Calculated properties

Within HSEsol, VMgO3 in #63 (remark: doubtful) is found to have a calculated max. energy gap near EF of 3.917 eV.
Mg2TeCl2 in #166 was studied in vdW-DF3-opt1, where its calculated max. energy gap near EF equals 1.193 eV and its calculated HOMO-LUMO gap equals 1.193 eV.
Se substituting for I (site 1 of 2) in S4O15I2 in P1 (16.7% Se) was studied in r2SCAN+D3(BJ), where its calculated max. energy gap near EF equals 1.634 eV and its calculated HOMO-LUMO gap equals 1.192 eV.
Within hybrid DFT (HSE06), NbTlBa2O6 in #12 is found to have a calculated max. energy gap near EF of 3.528 eV and a calculated HOMO-LUMO gap of 3.528 eV.
In_Sn in SnH2F2 in #4 (1 out of 6) was studied in GW (G₀W₀@r2SCAN) (remark: doubtful), where its calculated max. energy gap near EF equals 2.921 eV.
Within DFT (PBEsol), neutral V_F (site 1 of 3) in a sheet of Ge2SnF8 (supercell of 33 atoms) is found to have a calculated max. energy gap near EF of 1.709 eV and a calculated HOMO-LUMO gap of 0.338 eV.
ZnHgCdSe3 in #156 was studied in hybrid DFT (HSE06), where its calculated max. energy gap near EF equals 0.820 eV and its calculated HOMO-LUMO gap equals 0.820 eV.
A neutral Cu vacancy in CuInHf2O6 in R3 (70-atom cell) was studied in DD-r2SCANH, where its calculated max. energy gap near EF equals 2.809 eV, its calculated HOMO-LUMO gap equals 0.686 eV, its total spin moment per cell equals 1 μ_B and its highest spin moment of any atom equals 0.257 μ_B.
Within hybrid DFT (HSE06), neutral V_Al (site 1 of 2) in Al2Ga3Sc3N8 in #81 (supercell of 32 atoms) (remark: doubtful: the cell, or its vacuum, may be too small for this result) is found to have a calculated max. energy gap near EF of 1.717 eV.
Within hybrid DFT (HSE06), neutral V_In in InLaSr2Te4 in #10 (supercell of 32 atoms) is found to have a calculated max. energy gap near EF of 0.561 eV and a calculated HOMO-LUMO gap of 0.000 eV.
Within M08-SO, Fe substituting for Te (site 5 of 5) in In7Te10 in R32 (1 in 20) is found to have a calculated max. energy gap near EF of 2.451 eV, a calculated HOMO-LUMO gap of 2.451 eV, a total spin moment per cell of 2 μ_B and a highest spin moment of any atom of 3.515 μ_B.
Within MS0, neutral V_Zn (next to 4 S) in ZnCd3S3Te in #1 (supercell of 32 atoms) is found to have a calculated max. energy gap near EF of 1.333 eV and a calculated HOMO-LUMO gap of 0.000 eV.
Measurements on GeO2 (rutile, P42/mnm) find a band gap of 4.68 eV (10 K, optical absorption). Within mTASK, α-cristobalite GeO2 is found to have a calculated max. energy gap near EF of 5.784 eV and a calculated HOMO-LUMO gap of 5.784 eV.
Within RS-DDH, Ti2Ga2O7 in #14 is found to have a calculated max. energy gap near EF of 6.060 eV and a calculated HOMO-LUMO gap of 6.060 eV.
CdHg4Zn2Te7 in Imm2 was studied in hybrid DFT (HSE06), where its calculated max. energy gap near EF equals 0.570 eV and its calculated HOMO-LUMO gap equals 0.570 eV.
Neutral V_O (site 2 of 5) in PbGe4O9 in #5 (supercell of 28 atoms) was studied in DD-RSH-CAM, where its calculated max. energy gap near EF equals 4.505 eV and its calculated HOMO-LUMO gap equals 4.505 eV.
InGa2AlP4 in I-4 was studied in hybrid DFT (HSE06), where its calculated max. energy gap near EF equals 2.344 eV and its calculated HOMO-LUMO gap equals 2.344 eV.
Neutral V_O in PbSrTeO6 in #149 (supercell of 27 atoms) was studied in evGW0@r2SCAN, where its calculated max. energy gap near EF equals 3.811 eV and its calculated HOMO-LUMO gap equals 3.811 eV.
Within PBE0, neutral Cd_Zn (site 5 of 5) in Zn5Cd2MgO8 in #6 (supercell of 32 atoms) is found to have a calculated max. energy gap near EF of 2.462 eV and a calculated HOMO-LUMO gap of 2.462 eV.
Experiment gives undoped Cu2GeSe3 (Imm2) a band gap of 0.78 eV. Within hybrid DFT (HSE06), I_Se (next to 3 Cu and 1 Ge) in Cu2GeSe3 in #36 (1 out of 18) is found to have a calculated max. energy gap near EF of 0.244 eV and a calculated HOMO-LUMO gap of 0.000 eV.
Neutral V_S (site 2 of 3) in a sheet of SnTiS3Se (supercell of 36 atoms) was studied in HISS, where its calculated max. energy gap near EF equals 0.491 eV and its calculated HOMO-LUMO gap equals 0.000 eV.
Within hybrid DFT (HSE06), Si_As in TiBaAs2O8 in #12 (1 out of 8) is found to have a calculated max. energy gap near EF of 2.383 eV, a calculated HOMO-LUMO gap of 2.182 eV, a total spin moment per cell of 1 μ_B and a highest spin moment of any atom of 0.710 μ_B.
Within hybrid DFT (HSE06), neutral Cu_i in AlScY6N8 in #166 (supercell of 48 atoms) is found to have a calculated max. energy gap near EF of 1.122 eV and a calculated HOMO-LUMO gap of 0.000 eV.
Sn2MnBa3O9 in #164 was studied in DD-r2SCANH, where its calculated max. energy gap near EF equals 2.117 eV, its calculated HOMO-LUMO gap equals 2.117 eV and its highest spin moment of any atom equals 2.936 μ_B.